Compound, Symmetry, Method, Remark, Result, experiment
InS, P6₃mc, DFT (LDA), -, volume 26.4 Å³/atom, InS (Pnnm): volume = 23.29 Å³/atom (diffraction)
BiRuTi2O6, R3, DFT-PBEsol, -, density 7.375 g/cm³; mean distance to the nearest neighbour 2.013 Å; lattice constant a 5.452 Å; lattice constant c 13.17 Å; mean distance from the Ti site to its first shell of neighbours 1.989 Å, -
B2 IrAl, Pm3̄m, DFT-PBEsol, doubtful, density of states within about 0.2 eV of the Fermi level 0.268 states/eV per atom, -
HfGeSi₄O₁₂, C2, DFT-PBEsol, -, volume 14.1 Å³/atom, -